DFT results

crystal & symmetry & system & functional & result & measured \\
\hline
sphalerite-type cadmium telluride & - & - & DFT (PBEsol) & lattice constant a 6.470 Å; density 5.886 g/cm³; mean distance to the nearest neighbour 2.802 Å; shortest distance from Te to its first shell of neighbours 2.802 Å; longest distance from Te to its first shell of neighbours 2.802 Å & a = 6.484 Å (zincblende, 300 K), density = 5.849 g/cm³ \\
PtMoSe4 & P2/m & - & r2SCAN+rVV10 & lattice constant a 5.580 Å; lattice constant b 3.550 Å; lattice constant c 6.506 Å; density 7.821 g/cm³; mean distance to the nearest neighbour 2.531 Å; β of the conventional cell 91.04 ° & - \\
orthorhombic Fe$_{3}$RhCo$_{2}$ & Pmma & -0.8% uniaxial strain along [001] & DFT (PBE) & lattice constant a 5.826 Å; lattice constant b 2.903 Å; lattice constant c 8.656 Å; density 8.808 g/cm³; mean distance to the nearest neighbour 2.483 Å; shortest distance from Co to its first shell of neighbours 2.446 Å & - \\
orthorhombic MgCrBO$_{4}$ & Ccc2 & - & PBE+U & lattice constant a 8.456 Å; lattice constant b 14.42 Å; lattice constant c 5.078 Å & - \\
triclinic ordered Cs$_{0.5}$Rb$_{0.5}$LuSe$_{2}$ & P$\bar{1}$ & C2/m order & DFT (PBE) & lattice constant a 4.179 Å; lattice constant b 7.240 Å; lattice constant c 8.524 Å; density 5.935 g/cm³; mean distance to the nearest neighbour 3.011 Å & - \\
tetragonal WMoN & I4$_{1}$md & -2% uniaxial strain along [110] & DFT (PBEsol) & lattice constant a 4.206 Å; lattice constant c 7.993 Å; density 13.81 g/cm³; mean distance to the nearest neighbour 2.096 Å; shortest distance from N to its first shell of neighbours 2.095 Å; longest distance from N to its first shell of neighbours 2.105 Å & - \\
arsenopyrite iron sulfarsenide & - & -1% biaxial strain in the (100) plane & DFT (PBEsol) & lattice constant a 5.682 Å; lattice constant b 5.549 Å; lattice constant c 5.639 Å; density 6.557 g/cm³; mean distance to the nearest neighbour 2.220 Å; shortest distance from As to its first shell of neighbours 2.333 Å & FeAsS (P21/c): a = 5.761, b = 5.684, c = 5.767 Å (single crystal, 298 K, single-crystal X-ray diffraction, on the paper's own axes); unstrained FeAsS (arsenopyrite, P21/c): density = 6.163 g/cm³ (298 K) \\
CaCl2-type calcium bromide & Pnnm & - & DFT (PBEsol) & lattice constant a 6.503 Å; lattice constant b 6.844 Å; lattice constant c 4.297 Å; density 3.471 g/cm³; mean distance to the nearest neighbour 2.867 Å & a = 6.584, b = 6.871, c = 4.342 Å (diffraction, on the paper's own axes), density = 3.353 g/cm³ (given as specific gravity) \\
monoclinic ordered CoNiSi$_{0.5}$Ge$_{0.5}$ & Pm & - & DFT (PBEsol) & lattice constant a 4.945 Å; lattice constant b 3.709 Å; lattice constant c 7.096 Å; density 8.574 g/cm³; mean distance to the nearest neighbour 2.304 Å; β of the conventional cell 90.24 ° & - \\
monoclinic indium monosulfide (InS) & C2/m & -0.5% biaxial strain in the (001) plane & PBE+D3(BJ) & lattice constant a 11.63 Å; lattice constant b 3.953 Å; lattice constant c 4.289 Å; density 5.299 g/cm³; mean distance to the nearest neighbour 2.552 Å; shortest distance from In to its first shell of neighbours 2.552 Å & unstrained InS (Pnnm): density = 5.18 g/cm³ \\
trigonal HfW$_{2}$MoN$_{4}$ & P$\bar{3}$m1 & -1.2% biaxial strain in the (11-20) plane & r2SCAN meta-GGA & lattice constant a 2.866 Å; lattice constant c 11.45 Å; density 14.08 g/cm³; mean distance to the nearest neighbour 2.183 Å; shortest distance from Mo to its first shell of neighbours 2.181 Å; longest distance from Mo to its first shell of neighbours 2.184 Å & - \\
tetragonal LaYB$_{4}$C$_{4}$ & P4/m & - & DFT (PBEsol) & lattice constant a 5.364 Å; lattice constant c 3.713 Å; density 4.959 g/cm³; mean distance to the nearest neighbour 1.769 Å & - \\
orthorhombic Ag$_{2}$CuSn & Pmm2 & +1% uniaxial strain along [001] & r2SCAN meta-GGA & lattice constant a 4.609 Å; lattice constant b 5.981 Å; lattice constant c 5.045 Å; density 9.506 g/cm³; mean distance to the nearest neighbour 2.843 Å; shortest distance from Cu to its first shell of neighbours 2.831 Å & - \\
tetragonal FePdPt$_{2}$ & I4/mmm & - & DFT (PBEsol) & lattice constant a 3.850 Å; lattice constant c 7.645 Å; density 16.19 g/cm³; mean distance to the nearest neighbour 2.713 Å & - \\
SrBaHf2O6 & P4/mmm & +0.8% biaxial strain in the (110) plane & DFT (PBE) & lattice constant a 4.176 Å; lattice constant c 8.406 Å; density 7.682 g/cm³; mean distance to the nearest neighbour 2.255 Å; shortest distance from Ba to its first shell of neighbours 2.933 Å; longest distance from Ba to its first shell of neighbours 3.003 Å & - \\
WMo2VS8 & Pmm2 & -0.75% biaxial strain in the (100) plane & PBE+D3(BJ) & lattice constant a 3.156 Å; lattice constant b 11.77 Å; lattice constant c 5.421 Å; density 5.631 g/cm³; mean distance to the nearest neighbour 2.373 Å; shortest distance from S to its first shell of neighbours 2.342 Å & - \\
rhombohedral ScInGa$_{2}$O$_{6}$ & R3 & -0.5% biaxial strain in the (0001) plane & DFT-LDA & lattice constant a 5.149 Å; lattice constant c 13.70 Å; density 6.260 g/cm³; mean distance to the nearest neighbour 1.950 Å; shortest distance from O to its first shell of neighbours 1.921 Å; longest distance from O to its first shell of neighbours 2.230 Å & - \\
trigonal ordered Mg$_{0.5}$Cd$_{0.5}$Se$_{0.5}$Te$_{0.5}$ & P3m1 & - & DFT (PBEsol) & lattice constant a 4.423 Å; lattice constant c 7.204 Å; density 4.670 g/cm³; mean distance to the nearest neighbour 2.641 Å & - \\
orthorhombic RuCuAl$_{2}$ & Cmmm & - & DFT (PBEsol) & lattice constant a 5.717 Å; lattice constant b 24.04 Å; lattice constant c 3.037 Å; density 6.958 g/cm³; mean distance to the nearest neighbour 2.553 Å; shortest distance from Ru to its first shell of neighbours 2.536 Å & - \\
face-centered cubic iridium & - & - & DFT (PBE) & lattice constant a 3.870 Å; density 22.02 g/cm³; mean distance to the nearest neighbour 2.737 Å; shortest distance from Ir to another atom 2.737 Å & a = 3.838 Å (fcc), density = 22420 kg/m³ (fcc, 290 K) \\
rhombohedral ordered In$_{0.5}$Al$_{0.5}$ & R$\bar{3}$m & - & DFT (PBEsol) & lattice constant a 3.161 Å; lattice constant c 14.70 Å; density 5.554 g/cm³; mean distance to the nearest neighbour 3.054 Å & - \\
monoclinic GeSn$_{2}$N$_{4}$ & P2$_{1}$/m & +1.5% uniaxial strain along [001] & r2SCAN meta-GGA & lattice constant a 8.525 Å; lattice constant b 3.306 Å; lattice constant c 8.744 Å; density 5.682 g/cm³; mean distance to the nearest neighbour 1.924 Å; shortest distance from N to its first shell of neighbours 1.832 Å & - \\
monoclinic Ga$_{3}$ScO$_{6}$ & Cm & -2.4% biaxial strain in the (001) plane & DFT (PBEsol) & lattice constant a 12.24 Å; lattice constant b 3.035 Å; lattice constant c 5.985 Å; density 5.371 g/cm³; mean distance to the nearest neighbour 1.871 Å; shortest distance from Ga to its first shell of neighbours 1.836 Å & - \\
monoclinic ordered Sc$_{0.5}$In$_{0.5}$N & C2/m & -1% biaxial strain in the (001) plane & DFT (PBEsol) & lattice constant a 10.60 Å; lattice constant b 3.204 Å; lattice constant c 5.612 Å; density 6.625 g/cm³; mean distance to the nearest neighbour 2.240 Å; shortest distance from Sc to its first shell of neighbours 2.210 Å & - \\
rhombohedral ScBi$_{2}$FeO$_{6}$ & R3 & -1% biaxial strain in the (0001) plane & DFT (PBEsol) & lattice constant a 5.587 Å; lattice constant c 14.20 Å; density 7.977 g/cm³; mean distance to the nearest neighbour 2.054 Å; shortest distance from O to its first shell of neighbours 1.948 Å; longest distance from O to its first shell of neighbours 2.458 Å & - \\
orthorhombic ordered W$_{0.5}$Mo$_{0.5}$O$_{2}$ & Cmmm & -0.75% uniaxial strain along [010] & DFT (PBE) & lattice constant a 7.009 Å; lattice constant b 6.991 Å; lattice constant c 2.727 Å; density 8.546 g/cm³; mean distance to the nearest neighbour 1.973 Å; shortest distance from W to its first shell of neighbours 1.959 Å & - \\
orthorhombic Hf$_{2}$CSi & Pmmn & at 6 GPa & r2SCAN meta-GGA & lattice constant a 3.231 Å; lattice constant b 5.039 Å; lattice constant c 7.427 Å; density 10.91 g/cm³; mean distance to the nearest neighbour 2.324 Å; shortest distance from Hf to its first shell of neighbours 2.244 Å & - \\
SnSi2Ge3 & Cc & -0.75% biaxial strain in the (001) plane & r2SCAN meta-GGA & lattice constant a 6.954 Å; lattice constant b 12.07 Å; lattice constant c 7.009 Å; density 4.693 g/cm³; mean distance to the nearest neighbour 2.421 Å; shortest distance from Sn to its first shell of neighbours 2.599 Å & - \\
monoclinic ordered Ge$_{0.75}$Si$_{0.25}$O$_{2}$ & C2/m & -0.8% uniaxial strain along [100] & DFT (PBEsol) & lattice constant a 8.639 Å; lattice constant b 5.673 Å; lattice constant c 4.387 Å; density 5.776 g/cm³; mean distance to the nearest neighbour 1.824 Å; shortest distance from Si to its first shell of neighbours 1.784 Å & - \\
cubic Na$_{3}$MoI$_{6}$ & Fm$\bar{3}$m & at 15 GPa & DFT (PBEsol) & lattice constant a 10.24 Å; density 5.734 g/cm³; mean distance to the nearest neighbour 2.764 Å; mean distance from the Na site to its first shell of neighbours 3.410 Å & - \\
monoclinic Y$_{2}$GeSiO$_{7}$ & Cm & -0.5% uniaxial strain along [001] & DFT (PBE) & lattice constant a 6.989 Å; lattice constant b 9.171 Å; lattice constant c 4.869 Å; density 4.252 g/cm³; mean distance to the nearest neighbour 1.795 Å; shortest distance from Si to its first shell of neighbours 1.645 Å & - \\
Sc2AlBiO6 & R3 & - & DFT (PBEsol) & lattice constant a 5.384 Å; lattice constant c 13.71 Å; density 6.106 g/cm³; mean distance to the nearest neighbour 2.008 Å; shortest distance from Bi to its first shell of neighbours 2.311 Å; longest distance from Bi to its first shell of neighbours 2.458 Å & - \\